First-principles data

Calculations on As4Te3 (R-3m) with r2SCAN+D3(BJ) yield a density of 6.344 g/cm³, a mean NN distance of 2.772 Å, a unit-cell edge length a of 3.986 Å, a unit-cell edge length c of 38.95 Å and an avg. 1NN shell distance (Te site) of 2.887 Å.

With PBEsol, we obtain for LaFe2Pb (P63/mmc) a density of 8.897 g/cm³, a mean NN distance of 2.607 Å, a unit-cell edge length a of 4.511 Å, a unit-cell edge length c of 9.697 Å and an average of the 6 shortest interatomic distances from the Pb site of 2.611 Å.

Calculations on Ca3Y (#123) with r²SCAN yield a density of 2.149 g/cm³, a mean NN distance of 3.792 Å, a unit-cell edge length a of 3.808 Å, a unit-cell edge length c of 11.15 Å and a shortest interatomic distance involving Y of 3.787 Å.

Calculations on C20H28Se4 (P-1) with HSE06+D3 yield a density of 1.864 g/cm³, a mean NN distance of 1.198 Å, a unit-cell edge length a of 5.997 Å, a lattice constant b of 6.736 Å, a unit-cell edge length c of 13.39 Å and an average of the 2 shortest interatomic distances from the Se site of 1.889 Å.

Calculations on Sc3Co4Cu (#166) with r²SCAN yield a density of 6.549 g/cm³, a mean NN distance of 2.524 Å, a unit-cell edge length a of 4.273 Å, a unit-cell edge length c of 20.89 Å and an average of the 14 shortest interatomic distances from the Cu site of 2.747 Å.

With PBEsol, we obtain for RbAuO2 (#63) a density of 6.023 g/cm³, a mean NN distance of 2.216 Å, a unit-cell edge length a of 4.693 Å, a lattice constant b of 12.15 Å, a unit-cell edge length c of 6.082 Å and an average of the 6 shortest interatomic distances from the Rb site of 2.916 Å. When it is measured, the density is 6.2 g/cm³ (KCuO2 type, X-ray diffraction) and a = 4.56, b = 12.3, c = 5.96 Å (diffraction, on the paper's own axes).

With r²SCAN, we obtain for BaSrCdP2 (#36) a density of 4.614 g/cm³, a mean NN distance of 2.853 Å, a unit-cell edge length a of 4.432 Å, a lattice constant b of 17.26 Å, a unit-cell edge length c of 7.517 Å and an average of the 4 shortest interatomic distances from the Cd site of 2.719 Å.

With r²SCAN, we obtain for ordered YAs0.25P0.5Sb0.25 (#74) (ordered Imma structure with 46% unlike-atom pairs) a density of 5.095 g/cm³, a mean NN distance of 2.882 Å, a unit-cell edge length a of 8.246 Å, a lattice constant b of 8.295 Å and a unit-cell edge length c of 11.71 Å.

Calculations on ordered SnMgSe0.5Te1.5 (#166) with r²SCAN yield a density of 5.553 g/cm³, a mean NN distance of 3.001 Å, a unit-cell edge length a of 4.272 Å, a unit-cell edge length c of 42.44 Å and an average of the 6 shortest interatomic distances from the Mg site of 2.931 Å.

With r²SCAN, we obtain for NbCo2Ag (#221) a density of 9.587 g/cm³, a mean NN distance of 2.547 Å and a unit-cell edge length a of 6.044 Å.

With r²SCAN, we obtain for BeZn3TeS3 (#44) (ordered Cm structure with 42% unlike-atom pairs) a density of 4.389 g/cm³, a mean NN distance of 2.273 Å, a unit-cell edge length a of 7.700 Å, a lattice constant b of 7.736 Å and a unit-cell edge length c of 10.90 Å.

Calculations on Nb8Re (#139) with r²SCAN yield a density of 9.768 g/cm³, a mean NN distance of 2.804 Å, a unit-cell edge length a of 9.862 Å, a unit-cell edge length c of 3.249 Å and an average of the 8 shortest interatomic distances from the Re site of 2.782 Å.

With r²SCAN, we obtain for Al4BP5 (#119) a density of 2.439 g/cm³, a mean NN distance of 2.277 Å, a unit-cell edge length a of 3.711 Å, a unit-cell edge length c of 27.05 Å and an average of the 4 shortest interatomic distances from the Al site of 2.338 Å.

With PBEsol, we obtain for CrPd3Au (C2/c) (spins alternating (001) planes) a density of 12.78 g/cm³ and a mean NN distance of 2.720 Å.

Calculations on cadmium metatitanate (CdTiO3) (#62) with r²SCAN yield a density of 6.255 g/cm³, a mean NN distance of 2.028 Å, a unit-cell edge length a of 5.438 Å, a lattice constant b of 7.641 Å, a unit-cell edge length c of 5.322 Å and an average of the 4 shortest interatomic distances from the Cd site of 2.308 Å. When CdTiO3 (Pnma) is measured, the density is 6.5 g/cm³ (orthorhombic, 298 K) and a = 5.422, b = 7.62, c = 5.307 Å (295 K, neutron powder diffraction, on the paper's own axes).

With r²SCAN, we obtain for V2WGe2 (#127) a density of 10.01 g/cm³, a mean NN distance of 2.502 Å, a unit-cell edge length a of 6.600 Å, a unit-cell edge length c of 3.282 Å and an average of the 6 shortest interatomic distances from the V site of 2.548 Å.